Computed values

## HfPtO$_{4}$ (Pmn2$_{1}$)
r2SCAN, Reuss's bound at 300 K results
Reuss bulk modulus K$_{R}$ at 300 K (r2SCAN): 215.8 GPa

## MgZr(BO3)2 (R-3)
r2SCAN, Reuss's bound at 300 K results
Reuss bulk modulus K$_{R}$ at 300 K (r2SCAN): 137.5 GPa

## rhombohedral lanthanum oxyfluoride
r2SCAN, Reuss's bound at 300 K results
Reuss bulk modulus K$_{R}$ at 300 K (r2SCAN): 111.8 GPa

## wurtzite aluminum antimonide
r2SCAN+rVV10, Reuss's bound at 300 K results
Reuss bulk modulus K$_{R}$ at 300 K (r2SCAN): 56.1 GPa
experimental value: AlSb (4-coordinated, F-43m): bulk modulus = 57.3 GPa

## BiMg$_{23}$La$_{6}$ (Fm$\bar{3}$m)
r2SCAN, Reuss's bound at 300 K results
Reuss bulk modulus K$_{R}$ at 300 K (r2SCAN): 37.4 GPa

## sodium azide (Pnnm)
r2SCAN, Reuss's bound at 300 K results
Reuss bulk modulus K$_{R}$ at 300 K (r2SCAN): 22.6 GPa
experimental value: NaN3 (C2/m): bulk modulus = 17.56 GPa (equation of state)

## WCaN$_{2}$ (P2$_{1}$/m)
r2SCAN, Reuss's bound at 300 K results
Reuss bulk modulus K$_{R}$ at 300 K (r2SCAN): 206.5 GPa

## Ni$_{3}$Li (Imm2)
r2SCAN, Reuss's bound at 300 K results
Reuss bulk modulus K$_{R}$ at 300 K (r2SCAN): 138.7 GPa

## Pt$_{3}$MgO$_{6}$ (Cmmm)
r2SCAN, Reuss's bound at 300 K results
Reuss bulk modulus K$_{R}$ at 300 K (r2SCAN): 203.7 GPa

## pyrite iridium oxide
r2SCAN, Reuss's bound at 300 K results
Reuss bulk modulus K$_{R}$ at 300 K (r2SCAN): 311.1 GPa

## LaC2 (Immm)
r2SCAN, Reuss's bound at 300 K results
Reuss bulk modulus K$_{R}$ at 300 K (r2SCAN): 93.9 GPa
experimental value: LaC2 (tetragonal CaC2-type, I4/mmm): bulk modulus = 76.3 GPa (300 K, synchrotron powder XRD in diamond anvil cell)

## YIn2 (I41/amd)
r2SCAN, Reuss's bound at 300 K results
Reuss bulk modulus K$_{R}$ at 300 K (r2SCAN): 55.9 GPa

## Mn7Ni4Al5 (P-43m)
r2SCAN, Reuss's bound at 300 K results
Reuss bulk modulus K$_{R}$ at 300 K (r2SCAN): 112.8 GPa

## tricopper arsenide (Pmmn)
r2SCAN, Reuss's bound at 300 K results
Reuss bulk modulus K$_{R}$ at 300 K (r2SCAN): 116.4 GPa

## strontium diazenide (I4/mmm)
r2SCAN, Reuss's bound at 300 K results
Reuss bulk modulus K$_{R}$ at 300 K (r2SCAN): 65.9 GPa
experimental value: bulk modulus = 78 GPa (298 K, synchrotron powder XRD in a diamond-anvil cell)

## Be4SiO6 (C222)
r2SCAN, Reuss's bound at 300 K results
Reuss bulk modulus K$_{R}$ at 300 K (r2SCAN): 174.6 GPa

## AgYO$_{2}$ (R$\bar{3}$m)
r2SCAN, Reuss's bound at 300 K results
Reuss bulk modulus K$_{R}$ at 300 K (r2SCAN): 110.7 GPa

## Re4Al3 (P4/nmm)
r2SCAN, Reuss's bound at 300 K results
Reuss bulk modulus K$_{R}$ at 300 K (r2SCAN): 242.3 GPa

## alpha-germanium nitride
r2SCAN, Reuss's bound at 300 K results
Reuss bulk modulus K$_{R}$ at 300 K (r2SCAN): 182.5 GPa
experimental value: bulk modulus = 178 GPa (α)

## ScV(BO3)2 (R-3)
r2SCAN, Reuss's bound at 300 K results
Reuss bulk modulus K$_{R}$ at 300 K (r2SCAN): 177.3 GPa

## KNa$_{4}$Ca$_{4}$As$_{4}$O$_{16}$F (P1)
r2SCAN, Reuss's bound at 300 K results
Reuss bulk modulus K$_{R}$ at 300 K (r2SCAN): 62.3 GPa

## InBaO$_{3}$ (Pm$\bar{3}$m)
r2SCAN, Reuss's bound at 300 K results
Reuss bulk modulus K$_{R}$ at 300 K (r2SCAN): 107.6 GPa

## HfNb3O6 (R-3)
r2SCAN, Reuss's bound at 300 K results
Reuss bulk modulus K$_{R}$ at 300 K (r2SCAN): 148.5 GPa

## TmPr$_{3}$ (Pm$\bar{3}$m)
r2SCAN, Reuss's bound at 300 K results
Reuss bulk modulus K$_{R}$ at 300 K (r2SCAN): 32.8 GPa

## Rh$_{5}$NiLa$_{8}$ (I$\bar{4}$)
r2SCAN, Reuss's bound at 300 K results
Reuss bulk modulus K$_{R}$ at 300 K (r2SCAN): 56.8 GPa

## zircon-type lutetium orthovanadate (I4$_{1}$/amd)
r2SCAN, Reuss's bound at 300 K results
Reuss bulk modulus K$_{R}$ at 300 K (r2SCAN): 144.9 GPa
experimental value: bulk modulus = 147 GPa (powder, high-pressure X-ray diffraction in methanol-ethanol)

## Pt$_{3}$CaO$_{6}$ (Immm)
r2SCAN, Reuss's bound at 300 K results
Reuss bulk modulus K$_{R}$ at 300 K (r2SCAN): 179.5 GPa

## Mg4P6N12Te (I-43m)
r2SCAN, Reuss's bound at 300 K results
Reuss bulk modulus K$_{R}$ at 300 K (r2SCAN): 149.4 GPa